Computed values

MgAl (R-3m)
functional: DFT (PBEsol)
volume per atom: 19.1 Å^3/atom

Pt10In2AsP (Pmmm, orthorhombic)
functional: DFT (PBEsol)
volume per atom: 15.9 Å^3/atom

As2Se3 (R-3m)
functional: DFT-LDA
volume per atom: 22.5 Å^3/atom
experimental value: As2Se3 (P21/c): volume = 25.93 Å³/atom (diffraction)

C54 titanium disilicide
functional: MACE-MPA-0 (machine-learned potential)
volume per atom: 14.0 Å^3/atom
experimental value: volume = 14.14 Å³/atom (diffraction)

c-sodium tetrathiophosphate
functional: PET-OMat-S+D3(BJ) (machine-learned potential)
volume per atom: 20.1 Å^3/atom
experimental value: Na3PS4 (P-421c): volume = 21.44 Å³/atom (300 K, diffraction)

AuCu5 (P2/m, monoclinic)
functional: PET-MAD-S 1.6 (machine-learned potential)
volume per atom: 12.7 Å^3/atom

Cu2NI (C2, monoclinic)
functional: DFT (PBEsol)
volume per atom: 19.3 Å^3/atom

PdSn4 (Ccce)
functional: DFT (r2SCAN)
volume per atom: 24.1 Å^3/atom
experimental value: volume = 23.55 Å³/atom (diffraction)

ordered Zn0.5Cd0.5O (P4/mmm, tetragonal)
functional: PBE+D4
volume per atom: 11.9 Å^3/atom

Ga4SSe3 (Cm)
functional: PBE+D3(BJ)
volume per atom: 23.7 Å^3/atom

SrLa (P-6m2, hexagonal)
functional: PET-MAD-S 1.6 (machine-learned potential)
volume per atom: 42.6 Å^3/atom

Ge2Sb2Te5 (GST225) (Cm, monoclinic)
functional: DFT (r2SCAN)
volume per atom: 31.8 Å^3/atom

Ag4Al (R-3m, rhombohedral)
functional: DFT (PBEsol)
volume per atom: 16.4 Å^3/atom

La2ScLuO6 (Pm, monoclinic)
functional: DFT (PBE)
volume per atom: 14.7 Å^3/atom

SnSi5Ge5C (Pm, monoclinic)
functional: DFT (PBE)
volume per atom: 20.9 Å^3/atom

Bi4AsTe3SeBr (Cm, monoclinic)
functional: PBE+D3(BJ)
volume per atom: 31.2 Å^3/atom

BaSrCoNiO5 (Pmmm)
functional: WC
volume per atom: 12.5 Å^3/atom

Zr2TaC3 (P-3m1)
functional: DFT (PBEsol)
volume per atom: 12.1 Å^3/atom

AlBNAs (P-6m2, hexagonal)
functional: MACE-MPA-0+D3(BJ) (machine-learned potential)
remark: doubtful: it relaxed to a cell whose proportions differ from the given one's by over 8%
volume per atom: 14.1 Å^3/atom

Cs2GeF6 (caesium hexafluorogermanate) (Fm-3m, cubic)
functional: PBE+D3(BJ)
volume per atom: 20.9 Å^3/atom
experimental value: volume = 20.18 Å³/atom (diffraction)

θ-tantalum(III) nitride (P-6m2, hexagonal)
functional: DFT (PBE)
volume per atom: 10.9 Å^3/atom
experimental value: volume = 10.78 Å³/atom (diffraction)

BaTaS3 (P63/mmc, hexagonal)
functional: PET-OMat-S (machine-learned potential)
volume per atom: 24.3 Å^3/atom
experimental value: volume = 23.31 Å³/atom (diffraction)

beta-AlGaO3
functional: MACE-MPA-0 (machine-learned potential)
volume per atom: 10.4 Å^3/atom

WReS2Te2 (Pm, monoclinic)
functional: PBE+D3(BJ)
volume per atom: 21.0 Å^3/atom

TiBr4 (titanium(IV) bromide) (P2/c, monoclinic)
functional: vdW-DF-cx
volume per atom: 29.0 Å^3/atom
experimental value: TiBr4 (Pa-3): volume = 35.67 Å³/atom (diffraction)

CaHfNP (R3m, rhombohedral)
functional: PET-OMat-S (machine-learned potential)
volume per atom: 16.7 Å^3/atom

H2YGaO4 (Pm)
functional: DFT (PBE)
volume per atom: 10.0 Å^3/atom

Sn3PbSe3S (P4/mmm)
functional: r2SCAN+SOC
volume per atom: 26.9 Å^3/atom

Al2B2PN3 (Fmm2, orthorhombic)
functional: r2SCAN+D3(BJ)
volume per atom: 9.7 Å^3/atom

TiGeSi2N4O2 (P1, triclinic)
functional: DFT (PBEsol)
volume per atom: 13.5 Å^3/atom

TiVCN (P4/mmm, tetragonal)
functional: DFT (r2SCAN)
volume per atom: 9.3 Å^3/atom

HfTiN (Cmmm, orthorhombic)
functional: PET-OMat-S (machine-learned potential)
volume per atom: 14.0 Å^3/atom